Computed values

We ran r²SCAN+rVV10 on InAs7Se12 (Pmc21) and found that its volume is 25.4 Å³ per atom. When tetragonal GeNa$_2$Se$_4$Zn (I-4) is calculated with r²SCAN+rVV10, the volume is 25.6 Å³ per atom. We ran DFT-r2SCAN on cubic GeIn$_3$O$_6$ (Ia-3) and found that its volume is 12.5 Å³ per atom. We ran r²SCAN+rVV10 on goethite (iron(III) oxyhydroxide) and found that its volume is 8.5 Å³ per atom. In the lab, it shows a volume of 8.63 Å³/atom (273 K, diffraction).